Simulation summary

gamma''-NbNi<sub>3</sub>
functional: PBEsol
mean atomic volume: 11.9 Å³/atom
measured: volume = 12.14 Å³/atom (diffraction)

LiAgCl3 [R3c]
functional: PBE+D4
DOS within ~0.2 eV of E<sub>F</sub>: 0.572 states/eV per atom

zinc indium selenide (ZnIn<sub>2</sub>Se<sub>4</sub>) [I-4], (001) in-plane biaxial strain of +2%
functional: PET-OMAD-S (machine-learned potential)
mean atomic volume: 26.9 Å³/atom
measured: unstrained ZnIn2Se4 (I-4): volume = 26.60 Å³/atom (diffraction)

HfZrN<sub>2</sub> [P4/mmm], same cell size and shape as HfTiN<sub>2</sub>
functional: r2SCAN+rVV10
DOS within ~0.2 eV of E<sub>F</sub>: 0.261 states/eV per atom
mean magnitude of the group velocity on the Fermi surface: 11.64 10⁵ m/s